DFT results

SevenNet-0 (machine-learned potential) run on monoclinic Cu₃MgO₄ (space group Cm, #8) finished: mean atomic volume = 12 A^3/atom
GGA-PBEsol run on rhombohedral FeNd₂CaO₆ (space group R3̄, #148) finished: mean atomic volume = 12 A^3/atom
GGA-PBE run on cubic Cu (space group Fm3̄m, #225) finished: mean atomic volume = 12 A^3/atom [experiment: volume 11.60 Å³/atom (diffraction)]
PET-OMat-S (machine-learned potential) run on rhombohedral Bi₃Sn₃Th₂ (space group R3̄m, #166), +3% [0001] uniaxial strain finished: mean atomic volume = 29 A^3/atom
GGA-PBE run on diamond-cubic Ge (space group Fd3̄m, #227) finished: mean atomic volume = 24 A^3/atom [experiment: volume 22.63 Å³/atom (diffraction)]
r²SCAN run on monoclinic V₃Ta₃B₈ (space group Cm, #8) finished: mean atomic volume = 9 A^3/atom
SevenNet-l3i5 (machine-learned potential) run on CoNiF4 (space group Cmmm) finished: mean atomic volume = 12 A^3/atom
GGA-PBE run on rhombohedral V₂Ti₂HfN₅ (space group R3m, #160), biaxially strained by -0.8% in the (0001) plane finished: mean atomic volume = 10 A^3/atom